r²SCAN+U run on SrV8O20 (strontium vanadium oxide) (No. 1) finished: formation energy from the elements = -2.4 eV/atom
r²SCAN+rVV10 run on Al2 Ge1 Te1 (No. 122) finished: formation energy from the elements = -0.2 eV/atom
r²SCAN+rVV10 run on Cl2 Cr1 F1 (No. 71) finished: formation energy from the elements = -2.1 eV/atom
DFT-r2SCAN run on CaZrMn4Si4 (calcium zirconium manganese silicide) (No. 123) finished: formation energy from the elements = -0.5 eV/atom
DFT-r2SCAN run on Hf2ZnAl3 intermetallic (No. 166) finished: formation energy from the elements = -0.5 eV/atom
DFT-r2SCAN run on NbCoAs (niobium cobalt arsenide) (No. 62) finished: formation energy from the elements = -0.5 eV/atom
DFT-r2SCAN run on lizardite (Mg3Si2O5(OH)4) (No. 157) finished: formation energy from the elements = -2.4 eV/atom [measured: Mg3Si2O5(OH)4 (chrysotile): formation enthalpy = -4364.4 kJ/mol (298.15 K)]
r²SCAN+U run on B2 Ge1 Ni5 O10 (No. 26) finished: formation energy from the elements = -1.7 eV/atom
r²SCAN+U run on MgV2O5 (magnesium vanadium oxide) (No. 59) finished: formation energy from the elements = -2.6 eV/atom
DFT-HSE06 run on KInTe2 (potassium indium telluride) (No. 140) finished: formation energy from the elements = -0.8 eV/atom
DFT-r2SCAN run on Ti2B3 (titanium boride) (No. 63) finished: formation energy from the elements = -1.0 eV/atom
DFT-HSE06 run on RbIn5S8 (C2/m) finished: formation energy from the elements = -0.8 eV/atom
DFT-r2SCAN run on Co4Al intermetallic (No. 87) finished: formation energy from the elements = -0.1 eV/atom
DFT-r2SCAN run on ZnBe2Se3 (zinc beryllium selenide) (No. 9) finished: formation energy from the elements = -0.9 eV/atom
DFT-PBEsol run on Ti3Zn2N (titanium zinc nitride) (No. 213) finished: formation energy from the elements = -0.8 eV/atom
r²SCAN+rVV10 run on B1 Li2 Na1 O8 P2 (No. 2) finished: formation energy from the elements = -2.6 eV/atom
DFT-r2SCAN run on Nd2Mn3Cu9As7 (neodymium manganese copper arsenide) (No. 174) finished: formation energy from the elements = -0.5 eV/atom
revTPSS run on A15 Mo3Pt (No. 223) finished: formation energy from the elements = -0.1 eV/atom
DFT-r2SCAN run on Nd2LuOs2 intermetallic (No. 71) finished: formation energy from the elements = -0.1 eV/atom
DFT-r2SCAN run on LuNiSn2 (Cmcm), no spin finished: formation energy from the elements = -0.4 eV/atom
DFT-r2SCAN run on ThCr2Si2-type ScCo2Si2 finished: formation energy from the elements = -0.7 eV/atom
DFT-r2SCAN run on B2 rhodium aluminide finished: formation energy from the elements = -1.2 eV/atom [measured: formation enthalpy = -212.7 kJ/mol (powder, direct synthesis calorimetry)]
r²SCAN+rVV10 run on hexagonal cadmium sulphide finished: formation energy from the elements = -0.8 eV/atom [measured: formation enthalpy = -161.9 kJ/mol, or -0.839 eV/atom (greenockite, 298.15 K)]
DFT-r2SCAN run on Br1 Li1 O2 Te1 (No. 11) finished: formation energy from the elements = -1.3 eV/atom
DFT-r2SCAN run on Hf4Ir7Si6 (hafnium iridium silicide) (No. 229) finished: formation energy from the elements = -1.1 eV/atom
r²SCAN+U run on Gd2NiO4 (I4/mmm) finished: formation energy from the elements = -2.9 eV/atom
DFT-r2SCAN run on VCoIr intermetallic (No. 194) finished: formation energy from the elements = -0.4 eV/atom
DFT-r2SCAN run on Mn3Fe2Si3 (manganese iron silicide) (No. 193) finished: formation energy from the elements = -0.4 eV/atom
DFT-r2SCAN run on HfWO4 (hafnium tungsten oxide) (No. 65) finished: formation energy from the elements = -2.8 eV/atom
r²SCAN+rVV10 run on AgHg2AlTe4 (silver mercury aluminum telluride) (No. 82) finished: formation energy from the elements = -0.3 eV/atom
DFT-r2SCAN run on ErFe2Co3 intermetallic (No. 65) finished: formation energy from the elements = -0.1 eV/atom
DFT-r2SCAN run on B1 Cu2 In1 S4 (No. 121) finished: formation energy from the elements = -0.5 eV/atom